Simulation summary

compound	space group	functional	average volume per atom [Å³/atom]	measured
InPN2O	Cm	SevenNet-l3i5 (machine-learned potential)	14	-
Tl6Al2Ga4S3Se9	No. 8	r2SCAN+D3(BJ)	27	-
GaAlAs2	No. 8	SevenNet-0+D3(BJ) (machine-learned potential)	23	-
InAuSn8	No. 21	DFT-LDA	26	-
Hg2PbSnS4	No. 65	GGA-PBEsol	22	-
Pb2HfSnO6	No. 25	SevenNet-0 (machine-learned potential)	14	-
Li4As3PSe8	No. 8	r²SCAN	22	-
Hf4AgIn	No. 12	PET-OMAD-S (machine-learned potential)	21	-
Ta3Nb3C5N	No. 5	GGA-PBE	12	-
KLiNb2O6	No. 146	DFT-LDA	12	-
Sb2S3	No. 12	PET-OMAD-S+D3(BJ) (machine-learned potential)	22	Sb2S3 (Pnma): volume = 24.38 Å³/atom (293 K, diffraction)
InTe	P63/mmc	PET-MAD-S 1.6+D3(BJ) (machine-learned potential)	35	InTe (Fm-3m): volume = 29.22 Å³/atom (diffraction)